DFT results

With PBEsol+SOC, we obtain for γ-manganese sulfide (space group P63mc) (P = 0.5 GPa) (remark: not the ground state) a density of electronic states g(E) within roughly 0.2 eV on either side of the Fermi level of 0.509 states/eV per atom, a largest on-site spin moment of 4.259 Bohr magnetons and a maximum magnitude of the site-projected orbital moment of 0.004 Bohr magnetons. As measured, MnS (wurtzite, P63mc) at ambient pressure has an ordered moment of 5 μB (for Mn).

Calculations on tetragonal Hf8Pt (space group I4/mmm) with DFT (LDA) yield a density of electronic states g(E) within roughly 0.2 eV on either side of the Fermi level of 1.420 states/eV per atom.

With rMS-RPBEl, we obtain for Fe2Pt3Ni2 (space group Cm) a density of electronic states g(E) within roughly 0.2 eV on either side of the Fermi level of 0.841 states/eV per atom, a degree of spin polarisation around E_F of -48.19 % and a largest on-site spin moment of 3.062 Bohr magnetons.

With DFT-HSE06, we obtain for tetragonal Co3MnPd3Pt (space group P4mm) (at the lattice parameters of MnFe3Co3Pt) (remark: doubtful: it relaxed to a cell whose proportions differ from the given one's by over 8%) a density of electronic states g(E) within roughly 0.2 eV on either side of the Fermi level of 0.308 states/eV per atom, a degree of spin polarisation around E_F of -21.59 % and a largest on-site spin moment of 4.209 Bohr magnetons.

With r2SCAN+SOC, we obtain for Ti2Cd (space group P63/mmc) a density of electronic states g(E) within roughly 0.2 eV on either side of the Fermi level of 0.508 states/eV per atom, a largest on-site spin moment of 1.090 Bohr magnetons and a maximum magnitude of the site-projected orbital moment of 0.020 Bohr magnetons.

Calculations on tetragonal Re7V (space group P4/mmm) (at the lattice parameters of VW7) with DFT-HSE06 yield a density of electronic states g(E) within roughly 0.2 eV on either side of the Fermi level of 0.625 states/eV per atom, a Voigt–Reuss–Hill shear modulus of 137.9 GPa, an isotropic Young's modulus in the Voigt–Reuss–Hill (VRH) scheme of 354.3 GPa, a C11 of 462.8 GPa, a C12 of 146.8 GPa and a C13 of 210.4 GPa.

With WC, we obtain for L12 Pt3Ag (space group Pm-3m) (+0.5% uniaxial strain along [110]) (remark: doubtful) a density of electronic states g(E) within roughly 0.2 eV on either side of the Fermi level of 0.948 states/eV per atom.

With DFT-HSE06, we obtain for trigonal AlC2Ta2Ti3 (space group P3m1) a density of electronic states g(E) within roughly 0.2 eV on either side of the Fermi level of 0.512 states/eV per atom.

With MVS, we obtain for TaCo2Al (space group Fm-3m) (+1% biaxial strain in the (001) plane, other dimensions held) a density of electronic states g(E) within roughly 0.2 eV on either side of the Fermi level of 0.211 states/eV per atom, an average electron speed at the Fermi level of 4.454 10⁵ m/s, a degree of spin polarisation around E_F of 97.68 % and a largest on-site spin moment of 1.196 Bohr magnetons. Experiment gives unstrained TaCo2Al (Fm-3m) an ordered moment of 0.75 μB (for Co).

With DFT (LDA), we obtain for orthorhombic GaHg3Sr4 (space group Pmm2) a density of electronic states g(E) within roughly 0.2 eV on either side of the Fermi level of 0.860 states/eV per atom.

Calculations on La4IrRh3Au2 (space group Cm) (+2.25% uniaxial strain along [100], other dimensions held) with DFT-r2SCAN yield a density of electronic states g(E) within roughly 0.2 eV on either side of the Fermi level of 0.638 states/eV per atom, an energy relative to the unstrained structure of 3.712 meV/atom and a uniaxial stress σ (positive in tension) of 2.304 GPa.

Calculations on AgCuZn4 (space group C2/m) with DFT-PBEsol yield a density of electronic states g(E) within roughly 0.2 eV on either side of the Fermi level of 0.204 states/eV per atom.